Calculated properties

Crystal	Space group	System	Method	Remark	Result	measured
ordered In₀.₂₅Al₀.₇₅P₀.₇₅As₀.₂₅	#156	on the lattice of GaAl3P3As	MACE-MPA-0 (machine-learned potential)	-	Hill shear modulus 35.88 GPa; Young's modulus (Voigt–Reuss–Hill average) 96.46 GPa; second-order elastic constant C11 155.2 GPa; second-order elastic constant C12 87.79 GPa; second-order elastic constant C13 65.09 GPa; second-order elastic constant C33 182.7 GPa	-
anhydrous magnesium chloride	#225	-	rVV10	-	atomic volume 21.4 A^3/atom	MgCl2 (P-3m1): volume 22.68 Å³/atom (diffraction)
C10H10Cl2HgN6O2	P-1	at 6 GPa	r2SCAN+rVV10	-	electron effective mass m* 3.99 m₀	-
Cs2MgSi	Cmcm	-	MN15-L	-	calculated lowest direct bandgap 0.295 eV	-
TiCoCu intermetallic	#107	+2.4% biaxial strain in the (001) plane	PBEsol	-	magnetic moment 0.13 μ_B/atom	-
cadmium nickel oxide CdNiO₂	#47	-	PET-OMat-S (machine-learned potential)	-	atomic volume 11.8 A^3/atom	-
titanium chromium vanadium carbide TiCr₂VC₂	#194	-	r2SCAN	doubtful: it includes the strain energy of another functional's geometry	ΔEf -0.22 eV per atom	-
ilmenite nickel titanium trioxide	#148	at 4 GPa	r2SCANh	-	magnetic moment 0.40 μ_B/atom	NiTiO3 (R-3) at ambient pressure: saturation moment per atom 0.446 μB (in a saturating field, 1.5 K, pulsed-field magnetisation)